Calculated properties

kagome iron monostannide by phonons alone in PBEsol, with the spins held in order, at 300 K → phonon-limited mean free path of electrons at 300 K 5.3 nm, phonon-limited resistivity at 300 K 29.67 μΩ cm [lab value: resistivity 175 μΩ cm (single crystal, in the basal plane, 295 K, high end of the abstract's range over current directions)]